Li₁₂DyFe (space group Fm3̄c) by GGA-PBE -> cell volume per atom 19.4 Å³/atom
rock-salt zirconium monocarbide, ε_biax = +2.4% in the (110) plane by PET-MAD-S 1.6 (machine-learned potential) -> cell volume per atom 13.6 Å³/atom [measured: unstrained ZrC (Fm-3m): volume = 12.98 Å³/atom (298 K, diffraction)]